Crystal & Space group & Case & Method & Remark & Top optical phonon [cm⁻¹] & measured \\
\hline
Nb4CN3 & #65 & - & SevenNet-0 (machine-learned potential) & without LO-TO splitting & 571 & - \\
Al3PAs2 & I-4m2 & - & r²SCAN+rVV10 & without LO-TO splitting & 437 & - \\
In4Se3S & #156 & - & PBE+D3(BJ) & without LO-TO splitting & 260 & - \\
scandium aluminum nitride ScAlN2 & #166 & - & rev-vdW-DF2 & without LO-TO splitting & 680 & - \\
Al8Se5S3 & #6 & - & PET-OMat-S+D3(BJ) (machine-learned potential) & without LO-TO splitting & 471 & - \\
intermetallic LaY & #187 & at 2 GPa & PBE & without LO-TO splitting & 103 & - \\
ZrS2 & - & sheet, +1.5% biaxial strain in its plane & GFN1-xTB (tight binding) & without LO-TO splitting & 271 & - \\
Ge3N4 (trigermanium tetranitride) & #220 & - & MACE-MPA-0 (machine-learned potential) & without LO-TO splitting & 783 & Ge3N4 (Fd-3m): highest zone-centre phonon = 856 cm⁻¹ (powder, Raman spectroscopy) \\
Ge3Si5 & #25 & +1% biaxial strain in the (001) plane & PBEsol & without LO-TO splitting & 480 & - \\
Ga6P2AsSb3 & Pm & - & PBEsol & without LO-TO splitting & 338 & - \\
indium gallium aluminum antimonide InGaAlSb3 & #156 & - & PBE & without LO-TO splitting & 304 & - \\
wurtzite carborundum & - & -1.2% biaxial strain in the (10-10) plane & PBEsol & without LO-TO splitting & 851 & unstrained SiC (3C (zinc blende), F-43m): highest zone-centre phonon = 797.5 cm⁻¹ (292 K, FTIR reflectance) \\
SiGe3 & #187 & +2% uniaxial strain along [1-100] & Tersoff (force field) & without LO-TO splitting & 495 & - \\
Ba2CaWO6 (barium calcium tungsten oxide) & #87 & - & PBEsol & without LO-TO splitting & 815 & highest zone-centre phonon = 834 cm⁻¹ (powder, Raman) \\
tin zinc telluride SnZnTe2 & - & 2D sheet, +1.5% biaxial strain in its plane & PET-MAD-S 1.6 (machine-learned potential) & without LO-TO splitting & 205 & - \\
hafnium zirconium germanide HfZrGe2 & #123 & - & PBE & without LO-TO splitting & 243 & - \\